First-principles data

compound  space group  system  experiment  method  remark  result
ScTaO4  Cmmm  -3% biaxial strain in the (100) plane  -  DFT-HSE06  -  calculated electronic band gap 4.02 eV
cubic perovskite CsCdF3  Pm-3m  -  shear modulus 28.5 GPa (single crystal), C11 107.8 GPa (elastic wave velocities), C12 40.5 GPa (elastic wave velocities), C44 25 GPa (elastic wave velocities)  DFT-PBEsol  -  isotropic shear modulus μ (Hill approximation) 26.69 GPa; Young's modulus E in the Hill approximation 70.36 GPa; elastic stiffness constant C<sub>11</sub> 113.5 GPa; elastic stiffness constant C<sub>12</sub> 39.99 GPa; elastic stiffness constant C<sub>44</sub> 21.50 GPa
NbAl<sub>2</sub>  I4/mmm  -  -  DFT-PBEsol  -  cell parameter a 3.091 angstrom; c-axis lattice parameter 10.12 angstrom; mass density 5.041 g cm⁻³; mean distance to the closest neighbouring atom 2.734 angstrom; minimum first-shell distance around Nb 2.790 angstrom; longest Nb–neighbour distance in the first coordination sphere 3.329 angstrom
Rb<sub>2</sub>CaH<sub>4</sub>  I4/mmm  under biaxial strain of -2% in the (110) plane  -  DFT-PBEsol  without LO-TO splitting  highest-frequency Γ mode without LO–TO splitting 1200 cm⁻¹
GaAlAs<sub>2</sub>  P3m1  under biaxial strain of -2.4% in the (0001) plane  -  HSEsol  -  calculated electronic band gap 1.61 eV
SnS  -  2D sheet, biaxial in-plane strain ε = +1.5%  -  HSE03  -  calculated minimum vertical band gap 1.786 eV
MgZnSn<sub>2</sub>O<sub>6</sub>  Cm  -  -  DFT-PBE  -  electron effective mass 0.25 m_0
Tl  P63/mmc  at 1.5 GPa  -  DFT (LDA)  -  resistivity–mean free path product in the basal plane 12.87 10⁻¹⁶ Ω m²; out-of-plane (c-axis) ρλ product 8.754 10⁻¹⁶ Ω m²
Ta<sub>3</sub>Mo<sub>5</sub>  Pmmm  under biaxial strain of -1.5% in the (010) plane  -  DFT-r2SCAN  -  calculated electronic band gap 0.00 eV
GeSi<sub>5</sub>C<sub>6</sub>  P3m1  -  -  DFT-PBEsol  -  average volume per atom 10.7 Å³ per atom
MnPtGa  P6<sub>3</sub>/mmc  under biaxial strain of -2.4% in the (0001) plane  unstrained MnPtGa (P63/mmc): volume 15.08 Å³/atom (diffraction)  optB86b-vdW  -  average volume per atom 14.1 Å³ per atom
beta-Ge<sub>3</sub>N<sub>4</sub>  -  relaxed from P63  -  r2SCAN+rVV10  -  relative energy E<sub>rel</sub> (reference: P63/m structure) 0.00 meV/atom
ice VIII (H2O)  I41/amd  +1.8% shear strain between [110] and [001]  -  SevenNet-0+D3(BJ) (machine-learned potential)  -  strain energy per atom 0.059 meV/atom; τ<sub>shear</sub> 0.167 GPa
In<sub>2</sub>Ga<sub>3</sub>P<sub>5</sub>  R3m  -  -  DFT-PBE  -  formation energy -0.31 eV atom⁻¹
TiNbCrN<sub>3</sub>  P-3m1  P-3m1 atomic arrangement with 0% mixed pairs  -  PET-OMat-S (machine-learned potential)  -  formation energy -1.05 eV atom⁻¹
Sn<sub>6</sub>BiAs<sub>3</sub>  R-3m  -  -  DFT-PBEsol  -  formation energy 0.17 eV atom⁻¹